How well do first-principles methods describe Cs3Fe2Br9 (P63/mmc)?

Volume. Calculations give 32.62 Å³/atom with r2SCAN+U+rVV10 and 32.41 Å³/atom with r2SCAN+rVV10. Measurements give 32.70 Å³/atom (299 K, diffraction).